Simulation summary

At the PET-OMAD-S (machine-learned potential) level, TaNbCu3Ag3 in P4mm, #99 shows a C44 of 81.22 GPa, an isotropic Poisson ratio (VRH) of 0.372, an isotropic aggregate V_P of 4.387 km s⁻¹, a transverse acoustic velocity v_T in polycrystalline form of 1.978 km s⁻¹ and a θ_D from the mean sound velocity of 270.1 K. According to PBEsol, Zr4AgGa in I422, #97 (uniaxial strain ε = -0.8% along [100]) has a lowest zone-center optical phonon frequency (negative if imaginary) of 95.48 cm-1. According to PET-OMat-S (machine-learned potential), La2Ag2SiZn in P3m1, #156 (remark: without LO-TO splitting) has a top zone-centre optical mode of 243 cm-1. At the optB88-vdW level, WPtCu in P-6m2, #187 shows a cell volume per atom of 14.4 Å³ per atom. At the HSEsol level, SiGe5 in Imm2 shows a cell volume per atom of 21.9 Å³ per atom. According to PBEsol, LuGa3Al2P6 in P3m1 has an average ε_∞ of 9.695 and a direction-averaged n(0) of 3.114. At the PET-OMAD-S (machine-learned potential) level, SnGeSi4 in P3m1, #156 shows an enthalpy of formation of 0.09 eV per atom. According to LDA, TaVIr6Al4 in I4/mmm (+1.2% uniaxial strain along [001]) has a computed energy band gap of 0.00 eV. According to r²SCAN, La4Se3SF4 in Fmm2 has an average distance from Se to its 12 nearest neighbors of 3.192 Å. According to LAK, ordered RbNaSe0.5Te0.5 in P4mm, #99 (remark: doubtful) has a directionally averaged hole effective mass (harmonic mean) of 1.195 m₀. According to HSE06, KNbS3 in R-3, #148 has a computed energy band gap of 2.13 eV. At the LDA level, V2Co3 in I4/mmm, #139 shows a cell volume per atom of 10.8 Å³ per atom. As measured, ZnS (cubic, F-43m) at ambient pressure has a thermal conductivity of 0.27 W/(cm K), or 27 W/(m K) (300 K). As measured, ZnS (phase not stated) at ambient pressure has a thermal conductivity of 0.27 W/(cm K) (300 K, pulse method). As measured, ZnS (wurtzite, P63mc) at ambient pressure has a thermal conductivity of 27 W/(m K) (in the basal plane). According to PET-OMat-S (machine-learned potential), wurtzite ZnS in P63mc (at 2 GPa) has an average lattice thermal conductivity at 300 K of 37.84 W/(m K), an in-plane (⊥ c) lattice thermal conductivity at 300 K of 38.21 W/(m K), a lattice thermal conductivity in the c direction at 300 K of 37.10 W/(m K) and an average κ_L at 300 K (isotopically pure) of 42.70 W/(m K). According to PBEsol, L12 TiPt3 (pressure: 8 GPa) has a lowest zone-center optical phonon frequency (negative if imaginary) of 113.8 cm-1. At the PBEsol level, Ta2O5 in Cmmm, #65 (pressure: 6 GPa) (remark: doubtful: two programs disagree under PBEsol) shows a lowest zone-center optical phonon frequency (negative if imaginary) of -31.15 cm-1. In the lab, MgMoO4 (C2/m) shows a band gap of 4.97 eV (single crystal, optical absorption edge). At the WC level, wolframite-type MgMoO4 shows a computed energy band gap of 2.40 eV. According to HSE06, AuLaO2 in P2_1/m, #11 has a frequency of the highest optical mode at Γ in the computed cell of 641.2 cm-1. In experiments on unstrained AlN (zinc blende, F-43m), the band gap is 5.34 eV (indirect). At the DD-RSH-CAM level, AlN in F-43m, #216 (uniaxial strain ε = +4.5% along [001]) shows a computed energy band gap of 5.24 eV. As measured, unstrained BiNbO4 (phase not stated) has a density of 7.297 g/cm³ (from XRD lattice parameters). According to HSE06, BiNbO4 in C2/c, #15 ((001) in-plane biaxial strain of -1%) has a length of lattice vector a of 7.074 Å, a lattice parameter b of 11.13 Å, a lattice constant c of 5.064 Å, a mass density of 7.817 g/cm3, a mean nearest-neighbor separation of 1.970 Å and a d_min(Bi–first shell) of 2.349 Å. According to PBEsol, Cs2Rb2BeAsP in R3m, #160 has a lowest zone-center optical phonon frequency (negative if imaginary) of 33.13 cm-1. At the r²SCAN level, ordered ScSe0.5S0.5 in R3m, #160 shows a DOS within ~0.2 eV of E_F of 0.194 states/eV per atom and a Fermi-surface average of v_F of 2.725 10⁵ m/s. According to SCAN, ordered Mg0.5Zn0.5S0.75Te0.25 in P3m1, #156 (pressure: 6 GPa) has a cell volume per atom of 21.3 Å³ per atom. According to r²SCAN, TiPd2 in Immm, #71 has a mass density of 9.474 g/cm3, a mean nearest-neighbor separation of 2.678 Å, a length of lattice vector a of 3.084 Å, a lattice parameter b of 3.422 Å, a lattice constant c of 8.659 Å and a mean distance d_avg of the 12 nearest atoms from the Ti site of 2.793 Å. At the LDA+SOC level, Fr2KYBr6 in Fm-3m, #225 shows a cell volume per atom of 36.9 Å³ per atom. According to MACE-MPA-0 (machine-learned potential), TaSiC2 in Pmn21 has an enthalpy of formation of 0.02 eV per atom. According to AM05, Zr4PtCu in Cmmm, #65 has a DOS within ~0.2 eV of E_F of 0.750 states/eV per atom. According to PBEsol, Ba6S5Te in C2/m, #12 has a cell volume per atom of 33.3 Å³ per atom. According to r²SCAN, InBi in I4/m, #87 has a DOS within ~0.2 eV of E_F of 0.491 states/eV per atom. At the r2SCAN+D3(BJ) level, SrO2 in Cmcm (+2% biaxial strain in the (001) plane) shows a lowest zone-center optical phonon frequency (negative if imaginary) of 90.71 cm-1, an average ε_∞ of 2.635 and a direction-averaged n(0) of 1.623. At the HSE06 level, Al3TiRh4 in P4/mmm, #123 shows a DOS within ~0.2 eV of E_F of 0.344 states/eV per atom. Experiment gives Rh (Fm-3m) at ambient pressure a volume of 13.75 Å³/atom (diffraction). At the MEAM (force field) level, hexagonal close-packed Rh (pressure: 4 GPa) shows a cell volume per atom of 13.5 Å³ per atom. At the r²SCAN level, NaTlCdS2 in C2/m, #12 shows an enthalpy of formation of -0.84 eV per atom.